Calculated properties

DFT (r2SCAN) gives ZnAlAsS (R3m, rhombohedral) (-3.6% equibiaxial strain in (0001)) a lattice constant a of 3.789 angstrom, a lattice parameter c of 19.45 angstrom, a mass per unit volume of 4.108 g/cm^3, an average distance from each atom to its closest neighbor of 2.330 angstrom, a shortest S–neighbor distance in the first coordination shell of 2.299 angstrom and a longest S bond length in the first coordination shell of 2.360 angstrom.
DFT (r2SCAN) gives Fe2Co (I4/mmm, tetragonal) (8 GPa) a lattice constant a of 2.798 angstrom, a lattice parameter c of 8.499 angstrom, a mass per unit volume of 8.518 g/cm^3, an average distance from each atom to its closest neighbor of 2.419 angstrom, a shortest Co–neighbor distance in the first coordination shell of 2.419 angstrom and a longest Co bond length in the first coordination shell of 2.419 angstrom.
DFT (r2SCAN) gives beta1-Cu3Al (-1.5% [111] uniaxial strain) a lattice constant a of 5.764 angstrom, a mass per unit volume of 7.551 g/cm^3, an average distance from each atom to its closest neighbor of 2.466 angstrom, a shortest Cu–neighbor distance in the first coordination shell of 2.466 angstrom, a longest Cu bond length in the first coordination shell of 2.506 angstrom and a ⟨ε⊥⟩ of 0.265 %. When unstrained Cu3Al (Fe3Al type (D0_3), Fm-3m) is measured, a = 5.832 Å.
DFT (r2SCAN) gives RhPtCu4 (P4/mmm, tetragonal) a lattice constant a of 2.729 angstrom, a lattice parameter c of 10.11 angstrom, a mass per unit volume of 12.17 g/cm^3 and an average distance from each atom to its closest neighbor of 2.522 angstrom.
DFT (r2SCAN) gives alpha-tantalum hemicarbide (P-3m1, trigonal) a lattice constant a of 3.111 angstrom, a lattice parameter c of 4.941 angstrom, a mass per unit volume of 14.99 g/cm^3, an average distance from each atom to its closest neighbor of 2.189 angstrom and a mean nearest-neighbour (NN) distance of carbon for a coordination number of 6 of 2.189 angstrom. In experiments on Ta2C (P-3m1), a = 3.103, c = 4.938 Å (β, hexagonal) and the density is 15.1 g/cm³ (298 K).
DFT-PBEsol gives Y2MnCo2 (Immm) a lattice constant a of 3.907 angstrom, a length of lattice vector b of 5.188 angstrom, a lattice parameter c of 8.430 angstrom, a mass per unit volume of 6.815 g/cm^3 and an average distance from each atom to its closest neighbor of 2.564 angstrom.
DFT (r2SCAN) gives In5N3P2 (R3m, rhombohedral) a lattice constant a of 3.767 angstrom, a lattice parameter c of 47.02 angstrom, a mass per unit volume of 5.844 g/cm^3 and an average distance from each atom to its closest neighbor of 2.261 angstrom.
DFT (r2SCAN) gives Au5Sn (R32) (at 5 GPa) a lattice constant a of 5.070 angstrom, a lattice parameter c of 14.36 angstrom, a mass per unit volume of 17.20 g/cm^3, an average distance from each atom to its closest neighbor of 2.902 angstrom, a shortest Au–neighbor distance in the first coordination shell of 2.893 angstrom and a longest Au bond length in the first coordination shell of 2.951 angstrom. In the lab, Au5Sn (ζ', R32) at ambient pressure shows a density of 16300 kg/m³. In the lab, Au5Sn (R32) at ambient pressure shows a = 5.092, c = 14.333 Å (diffraction).
DFT (r2SCAN) predicts that Al2PAs (R-3m) (+2.4% biaxial strain in the (0001) plane) has a lattice constant a of 3.713 angstrom, a lattice parameter c of 35.39 angstrom, a mass per unit volume of 3.769 g/cm^3, an average distance from each atom to its closest neighbor of 2.583 angstrom, a shortest As–neighbor distance in the first coordination shell of 2.623 angstrom and a longest As bond length in the first coordination shell of 2.654 angstrom.
hybrid DFT (HSE06) predicts that Li2GeSSe2 (Imm2, orthorhombic) has a lattice constant a of 3.789 angstrom, a length of lattice vector b of 12.00 angstrom, a mass per unit volume of 3.441 g/cm^3 and an average distance from each atom to its closest neighbor of 2.369 angstrom.
DFT (r2SCAN) predicts that YAlN2 (P3m1) has a lattice constant a of 3.464 angstrom, a lattice parameter c of 5.482 angstrom, a mass per unit volume of 4.194 g/cm^3, an average distance from each atom to its closest neighbor of 1.978 angstrom, a shortest Y–neighbor distance in the first coordination shell of 2.150 angstrom and a longest Y bond length in the first coordination shell of 2.345 angstrom.
DFT (r2SCAN) gives AuAgIn (P4/nmm, tetragonal) a lattice constant a of 3.636 angstrom, a lattice parameter c of 8.748 angstrom, a mass per unit volume of 12.05 g/cm^3 and an average distance from each atom to its closest neighbor of 2.902 angstrom.
hybrid DFT (HSE06) predicts that In4S2Te3Se (P1, triclinic) (+1% equibiaxial strain in (010)) has a lattice constant a of 7.336 angstrom, a length of lattice vector b of 7.362 angstrom, a lattice parameter c of 7.547 angstrom, a mass per unit volume of 4.863 g/cm^3, an average distance from each atom to its closest neighbor of 2.556 angstrom and a shortest Te–neighbor distance in the first coordination shell of 2.808 angstrom.
DFT (r2SCAN) gives theta-Al2Cu (I4/mcm) a lattice constant a of 5.992 angstrom, a lattice parameter c of 4.813 angstrom, a mass per unit volume of 4.517 g/cm^3, an average distance from each atom to its closest neighbor of 2.505 angstrom and a mean nearest-neighbour (NN) distance of aluminum for a coordination number of 15 of 2.911 angstrom. Measurements on Al2Cu (I4/mcm) find a = 6.052, c = 4.878 Å (tetragonal) and a density of 4.35 g/cm³.
HSE06+D3 gives SBr (Aea2, orthorhombic) a lattice constant a of 13.86 angstrom, a length of lattice vector b of 7.255 angstrom, a lattice parameter c of 5.320 angstrom, a mass per unit volume of 2.780 g/cm^3, an average distance from each atom to its closest neighbor of 2.078 angstrom and a shortest Br–neighbor distance in the first coordination shell of 2.231 angstrom. When it is measured, a = 13.49, b = 6.788, c = 5.245 Å (diffraction, on the paper's own axes).
DFT (r2SCAN) gives Sr6S5Se (C2/m) a lattice constant a of 7.449 angstrom, a length of lattice vector b of 12.90 angstrom, a lattice parameter c of 7.448 angstrom, a mass per unit volume of 3.764 g/cm^3, an average distance from each atom to its closest neighbor of 3.013 angstrom and a cell angle beta (conventional cell) of 109.5 deg.
DFT (r2SCAN) predicts that silver aluminum oxide (P63/mmc, hexagonal) has a lattice constant a of 2.880 angstrom, a lattice parameter c of 12.26 angstrom, a mass per unit volume of 6.293 g/cm^3 and an average distance from each atom to its closest neighbor of 1.965 angstrom. Experimentally, AgAlO2 (P63/mmc) has a = 2.896, c = 12.219 Å (structure determination).
hybrid DFT (HSE06) predicts that ScGaN2 (P2/m, monoclinic) has a lattice constant a of 5.313 angstrom, a length of lattice vector b of 3.091 angstrom, a lattice parameter c of 7.572 angstrom, a mass per unit volume of 5.717 g/cm^3, an average distance from each atom to its closest neighbor of 2.138 angstrom and a cell angle beta (conventional cell) of 90.94 deg.
r2SCAN+rVV10 predicts that AlSiTe3 (C2/m, monoclinic) has a lattice constant a of 6.855 angstrom, a length of lattice vector b of 11.88 angstrom, a lattice parameter c of 7.531 angstrom, a mass per unit volume of 4.972 g/cm^3, an average distance from each atom to its closest neighbor of 2.530 angstrom and a cell angle beta (conventional cell) of 107.5 deg.
DFT (r2SCAN) gives Cu2SiSe3 (Imm2, orthorhombic) a lattice constant a of 3.888 angstrom, a length of lattice vector b of 11.55 angstrom, a lattice parameter c of 5.535 angstrom, a mass per unit volume of 5.239 g/cm^3, an average distance from each atom to its closest neighbor of 2.327 angstrom and a shortest Si–neighbor distance in the first coordination shell of 2.259 angstrom. Measurements on Cu2SiSe3 (β, monoclinic, Cc) find a density of 5.237 g/cm³ (X-ray density).
hybrid DFT (HSE06) predicts that C40 CrSi2 (P6222) (-3% biaxial strain in the (0001) plane) has a lattice constant a of 4.220 angstrom, a lattice parameter c of 6.383 angstrom, a mass per unit volume of 5.474 g/cm^3, an average distance from each atom to its closest neighbor of 2.429 angstrom, a shortest Si–neighbor distance in the first coordination shell of 2.427 angstrom and a longest Si bond length in the first coordination shell of 2.453 angstrom. Experimentally, unstrained CrSi2 (P6222) has a density of 5 g/cm³ (300 K). Experimentally, unstrained CrSi2 (hexagonal, P6222) has a = 4.431, c = 6.371 Å.
DFT (r2SCAN) predicts that PdNiAs (P-62m, hexagonal) has a lattice constant a of 6.173 angstrom, a lattice parameter c of 3.757 angstrom, a mass per unit volume of 9.644 g/cm^3 and an average distance from each atom to its closest neighbor of 2.429 angstrom. In the lab, PdNiAs (majakite) shows a density of 10.42 g/cm³ (X-ray density).
DFT (r2SCAN) predicts that Ni3Ga2Al (P4/mmm) has a lattice constant a of 2.878 angstrom, a lattice parameter c of 8.582 angstrom, a mass per unit volume of 8.000 g/cm^3, an average distance from each atom to its closest neighbor of 2.486 angstrom and a mean nearest-neighbour (NN) distance of aluminum for a coordination number of 8 of 2.483 angstrom.
DFT (r2SCAN) predicts that Ag2CuAl (P4mm) has a lattice constant a of 2.997 angstrom, a lattice parameter c of 6.738 angstrom, a mass per unit volume of 8.404 g/cm^3 and an average distance from each atom to its closest neighbor of 2.615 angstrom.
hybrid DFT (HSE06) gives chalcopyrite silver indium telluride (+1.5% [110] uniaxial strain) a lattice constant a of 6.583 angstrom, a lattice parameter c of 12.70 angstrom, a mass per unit volume of 5.769 g/cm^3, an average distance from each atom to its closest neighbor of 2.813 angstrom, a shortest Ag–neighbor distance in the first coordination shell of 2.815 angstrom and a longest Ag bond length in the first coordination shell of 2.823 angstrom. Experimentally, unstrained AgInTe2 (I-42d) has a = 6.419, c = 12.58 Å. Experimentally, unstrained AgInTe2 (chalcopyrite, I-42d) has a density of 6.12 g/cm³ (X-ray).
r2SCAN+D3(BJ) gives HfSn2S3Se3 (P3m1, trigonal) a lattice constant a of 3.724 angstrom, a lattice parameter c of 18.24 angstrom, a mass per unit volume of 5.677 g/cm^3 and an average distance from each atom to its closest neighbor of 2.611 angstrom.
DFT (r2SCAN) predicts that Ti5Pd (Cmmm) has a lattice constant a of 4.409 angstrom, a length of lattice vector b of 13.82 angstrom, a lattice parameter c of 3.242 angstrom, a mass per unit volume of 5.811 g/cm^3, an average distance from each atom to its closest neighbor of 2.730 angstrom and a shortest Pd–neighbor distance in the first coordination shell of 2.715 angstrom.
hybrid DFT (HSE06) gives MgVO2 (C2/m) a lattice constant a of 5.099 angstrom, a length of lattice vector b of 3.024 angstrom, a lattice parameter c of 5.271 angstrom, a mass per unit volume of 4.641 g/cm^3, an average distance from each atom to its closest neighbor of 2.091 angstrom and a cell angle beta (conventional cell) of 109.2 deg.
hybrid DFT (HSE06) predicts that sodium cyanamide (C2/m, monoclinic) has a lattice constant a of 5.016 angstrom, a length of lattice vector b of 4.988 angstrom, a lattice parameter c of 5.627 angstrom, a mass per unit volume of 2.175 g/cm^3, an average distance from each atom to its closest neighbor of 1.701 angstrom and a cell angle beta (conventional cell) of 111.1 deg.
hybrid DFT (HSE06) gives In3GaP3As (Pm, monoclinic) (4 GPa) a lattice constant a of 5.755 angstrom, a length of lattice vector b of 4.048 angstrom, a lattice parameter c of 8.135 angstrom, a mass per unit volume of 5.100 g/cm^3, an average distance from each atom to its closest neighbor of 2.437 angstrom and a shortest As–neighbor distance in the first coordination shell of 2.422 angstrom.
DFT (r2SCAN) gives Mo2IrRh (Cmmm, orthorhombic) a lattice constant a of 5.487 angstrom, a length of lattice vector b of 7.784 angstrom, a lattice parameter c of 2.739 angstrom, a mass per unit volume of 13.83 g/cm^3 and an average distance from each atom to its closest neighbor of 2.739 angstrom.
DFT (r2SCAN) predicts that MoW2N6 (C222, orthorhombic) (1 GPa) has a lattice constant a of 5.788 angstrom, a length of lattice vector b of 10.00 angstrom, a lattice parameter c of 6.370 angstrom, a mass per unit volume of 4.933 g/cm^3, an average distance from each atom to its closest neighbor of 1.835 angstrom and a shortest Mo–neighbor distance in the first coordination shell of 1.832 angstrom.